We ran PBEsol on BiTiO3 (Pm-3m) (at 2 GPa) and found that its density of states N(E) averaged over approximately EF ± 0.2 eV is 0.444 states/eV per atom.
We ran PBE+U on LiMnC₂O₆ (R-3) and found that its largest atomic spin magnetic moment is 4.300 μ_B.
We ran PBE on LuYO₃ (P3m1) and found that its atomic volume is 13.4 A^3/atom.
We ran PBEsol on Cr₃Si (Fm-3m) (remark: without LO-TO splitting) and found that its maximum zone-center phonon frequency (no LO-TO splitting) is 390 cm-1.
When HfTa₂WC₄ (R3m) (-1% biaxial strain parallel to (0001)) is calculated with r2SCAN, the atomic volume is 11.1 A^3/atom.
We ran PBE on L12 TaRh₃ and found that its bulk modulus B0 is 263 GPa.
When Be₃ZnS₂Te₂ (R3m) is calculated with PBE, the heat of formation is -0.58 eV/atom.
We ran LDA on VMoSeTe3 (P3m1) (remark: doubtful) and found that its density of states N(E) averaged over approximately EF ± 0.2 eV is 0.441 states/eV per atom and its degree of spin polarisation around EF is -5.62 %.
When GeSi4C4Sn (P3m1) is calculated with r²SCAN+rVV10 (remark: doubtful), the density of states N(E) averaged over approximately EF ± 0.2 eV is 0.158 states/eV per atom.
We ran HSE06 on zinc-blende SiGe (F-43m) and found that its calculated lowest direct bandgap is 2.178 eV.
We ran PBEsol on a two-dimensional crystal of Na₂H₆SnO₆ and found that its a is 5.895 Å and its geometric thickness (center to center of the outermost atoms) is 3.729 Å.
When Cu2KSe2 (Fmmm) is measured, the volume is 21.91 Å³/atom (diffraction). We ran PBEsol on Cu₂KSe₂ (I4/mmm) and found that its atomic volume is 20.8 A^3/atom.
We ran HSE06@PBE on Al₂TaNbS₈ (C2) (-1.5% biaxial strain parallel to (001)) and found that its calculated lowest direct bandgap is 2.650 eV.
We ran GW (G0W0@PBE) on CsBr₂F (P4/mmm) and found that its calculated lowest direct bandgap is 4.298 eV.
We ran PBEsol on a sheet of MoW3O8 and found that its conduction band minimum below the vacuum level is 5.14 eV.
We ran PET-MAD-S 1.6 (machine-learned potential) on SnGe7 (P3m1) and found that its heat of formation is 0.04 eV/atom.